Calculated properties

* Fe₂CsSiAs (I4mm), spins ferromagnetic: PBE total magnetic moment per atom 0.49 μ_B/atom
* ZnCdLi₂P₂ (R3m), -1.5% uniaxial strain along [1-100]: PET-OMat-S (machine-learned potential) cell volume per atom 17.4 Å³/atom
* CuAu-I-type GaAs₀.₅Sb₀.₅, +1% uniaxial strain along [001], other dimensions held: PBEsol strain energy 0.739 meV atom⁻¹, uniaxial stress (tension positive) 0.921 GPa
* PtZrS₄ (P2/m), -1% biaxial strain in the (100) plane: PBE+D3(BJ) directional harmonic mean hole mass ⟨1/m_h*⟩⁻¹ 0.520 m_e, strain energy 1.984 meV atom⁻¹, average in-plane normal stress (+ tensile, − compressive) -1.467 GPa
* ordered AlAs₀.₇₅Sb₀.₂₅ (Cm), -0.5% biaxial strain in the (010) plane: PBE longest As bond length in the first coordination shell 2.517 Å, out-of-plane strain ε_⊥ for the (010) orientation 0.299 %
* YScN₂ (P4/mmm), on the lattice of ScInN2: PBEsol arithmetic mean of the Voigt and Reuss shear moduli 166.6 GPa, Young's modulus (Voigt–Reuss–Hill average) 409.4 GPa, c11 477.3 GPa, c12 185.8 GPa, c13 111.9 GPa, c33 491.0 GPa
* B1 sodium bromide: PBEsol static relative permittivity 6.5 [measured: static permittivity = 6 (single crystal, 293 K, at 1 MHz)]
* L10 FeNi (P4/mmm), +1.5% biaxial strain in the (100) plane: SevenNet-l3i5 (machine-learned potential) cell volume per atom 11.4 Å³/atom [measured: unstrained FeNi (P4/mmm): volume = 11.49 Å³/atom (diffraction)]
* cubic lanthanum aluminium oxide (Pm-3m), +1% biaxial strain in the (111) plane: PBEsol (remark: without LO-TO splitting) maximum zone-center phonon frequency (no LO-TO splitting) 656 cm⁻¹
* Ni₃CoGe₄ (Pm), -3.6% biaxial strain in the (001) plane, other dimensions held: PBEsol DOS near E_F (about ±0.2 eV) 0.293 states/eV per atom, strain energy 45.27 meV atom⁻¹, average in-plane normal stress (+ tensile, − compressive) -16.86 GPa
* AlB₃N₄ (Imm2): r2SCAN (remark: doubtful) directional harmonic mean hole mass ⟨1/m_h*⟩⁻¹ 1.136 m_e
* ordered W₀.₂₅Mo₀.₇₅O₃ (Pm), +3.6% shear strain between [100] and [001]: PBE directional harmonic mean hole mass ⟨1/m_h*⟩⁻¹ 1.799 m_e
* Sn₃MgO₄ (P4mm): LDA calculated E_gap 1.00 eV
* CSiO4 (P21): PBEsol CBM effective mass 0.59 m_e
* Cu₃Ni₂ (I4/mmm), +3% uniaxial strain along [110]: PBEsol cell volume per atom 11.0 Å³/atom
* Pb₂ScSbO₆ (P4/mmm): optB88-vdW directional harmonic mean hole mass ⟨1/m_h*⟩⁻¹ 0.639 m_e
* ilmenite FeTiO₃ (R-3), +3% biaxial strain in the (0001) plane: PBE DOS near E_F (about ±0.2 eV) 0.386 states/eV per atom, spin polarization ratio near the Fermi energy -100 %, largest local magnetic moment (spin contribution) 3.549 μ_B, strain energy 17.98 meV atom⁻¹, average in-plane normal stress (+ tensile, − compressive) 9.347 GPa [measured: unstrained FeTiO3 (ilmenite, R-3): ordered moment = 4 μB (for Fe)]
* titanium orthosilicate (Cmmm), +1.5% biaxial strain in the (001) plane: PET-MAD-S 1.6+D3(BJ) (machine-learned potential) cell volume per atom 9.2 Å³/atom
* Al₂Ga₂PAs₃ (Cm), +2% uniaxial strain along [100]: GW (G0W0@PBE) calculated minimum direct band gap 1.850 eV
* lithium nickel dioxide (P4/mmm), +1.5% biaxial strain in the (110) plane, other dimensions held: PBE average nearest-neighbor distance ⟨d_NN⟩ 1.947 Å, minimum first-shell distance around Li 1.947 Å, longest Li bond length in the first coordination shell 2.079 Å
* sulvanite-type Cu3TaSe4 (P-43m): r2SCAN static relative permittivity 6.8
* TaPb₂ScO₆ (C2/m): r2SCAN cell volume per atom 13.4 Å³/atom
* Au₆PdPt (P4/mmm), +1.2% biaxial strain in the (001) plane: PBE out-of-plane strain ε_⊥ for the (001) orientation -2.126 %
* ordered Hg₀.₅Zn₀.₅Te (P-4m2): LDA calculated E_gap 0.22 eV
* Nb₆ZrN₇ (R-3m): r2SCAN DOS near E_F (about ±0.4 eV) 0.439 states/eV per atom
* Eu3Ag8Sn3 (Pnnm): PBE+U largest local magnetic moment (spin contribution) 6.750 μ_B
* Ga₂AlInO₆ (R3): PBEsol ΔH_f -2.13 eV/atom
* bcc molybdenum: PBE cell volume per atom 15.8 Å³/atom [measured: volume = 15.59 Å³/atom (diffraction)]
* CuCaOS (Pmmm): PBE (remark: doubtful) DOS near E_F (about ±0.2 eV) 0.253 states/eV per atom
* MgCaSrBaSi₂O₈ (P3m1), +3% uniaxial strain along [0001], other dimensions held: rigid-ion Morse (force field) strain energy 7.616 meV atom⁻¹, uniaxial stress (tension positive) 5.822 GPa
* aluminum orthotantalate (P-4m2), at 12 GPa: r2SCAN (remark: doubtful) directional harmonic mean hole mass ⟨1/m_h*⟩⁻¹ 1.078 m_e
* Al₂IrLi (Fm-3m): r2SCAN cell volume per atom 13.6 Å³/atom [measured: volume = 13.54 Å³/atom (diffraction)]